Simulation summary

| Formula | Space group | System | Theory | Remark | Result | lab value |
|---|---|---|---|---|---|---|
| tetragonal Na$_2$BrF | P4/mmm | - | DFT-PBE | - | calculated max. energy gap near E$_F$ 4.521 eV; calculated energy gap between occupied and unoccupied states 4.521 eV | - |
| (001)-oriented pyrite-type nickel disulphide surface | - | 8.3 Å film | DFT-PBE | - | work function Φ 4.94 eV | - |
| orthorhombic TiSnO$_4$ (titanium tin oxide) | Pmn2$_1$ | (100) facet, 4.6 Å film | PBEsol+U | - | CBM depth below vacuum 4.20 eV | - |
| WSBr | F-43m | V substituting for W, 1 in 8 | BLYP | - | calculated max. energy gap near E$_F$ 0.423 eV; calculated energy gap between occupied and unoccupied states 0.100 eV | - |
| (111)-oriented fluorite-type cobalt disilicide surface | - | 18.6 Å film | DFT (LDA) | - | work function Φ 5.28 eV | CoSi2 (Fm-3m): work function 4.77 eV (photoemission in ultrahigh vacuum) |
| In3Al3As5P | Cm | - | PBEsol+D3(BJ) | - | electron effective mass 0.06 m_0 | - |
| (001)-oriented B1 common salt surface | - | 5.6 Å film | DFT (r2SCAN) | doubtful | average nearest-neighbor distance 2.751 Å; minimum interatomic distance 2.751 Å | - |
| hexagonal MoSSe | P$\bar{6}$m2 | - | r2SCAN+D3(BJ) | - | calculated max. energy gap near E$_F$ 0.638 eV; calculated energy gap between occupied and unoccupied states 0.638 eV | MoSSe (P3m1): optical gap 1.78 eV (film, 1 layer, 0 K, photoluminescence of the neutral exciton) |
| monoclinic CdAl$_4$O$_7$ (cadmium aluminum oxide) | C2/c | Al-site Hg (site 2 of 2), 6.25% Hg | DFT-PBEsol | - | M$_{tot}$ per cell 1 μB; largest local spin magnetic moment μ$_{spin}$ 0.187 μB | - |
| trigonal In$_2$BiTe$_3$ (indium bismuth telluride) | P$\bar{3}$m1 | (10$\bar{1}$0) facet, 15.3 Å film | DFT-PBEsol | - | surface energy 0.35 J/m2 | - |
| (10$\bar{1}$1)-oriented PbSb2O6-type strontium metaantimonate surface | - | 7.0 Å film | DFT (LDA) | doubtful: it includes the strain energy of another functional's geometry | surface energy 1.12 J/m2 | - |
| Sn2SeS3 | - | neutral S-on-Se antisite in a sheet, 36-atom cell | DFT-PBEsol | - | VBM depth below vacuum 6.55 eV | - |
| 3R-MoS2 | R3m | sheet, 1 layer | MACE-MPA-0+D3(BJ) (machine-learned potential) | - | E$_f$ -0.89 eV/atom | - |
| NaLiCl2 | R-3m | (11-20) surface, 11.3 Å film | DFT (r2SCAN) | - | calculated minimum direct band gap 5.561 eV | - |
| In10AlGaTe12 | - | sheet | DFT (r2SCAN) | doubtful | CBM depth below vacuum 3.79 eV | - |
| IrO2 | P42/mnm | neutral H interstitial, 24-atom cell, Ir-rich | PET-OMat-S (machine-learned potential) | - | formation energy 0.18 eV | - |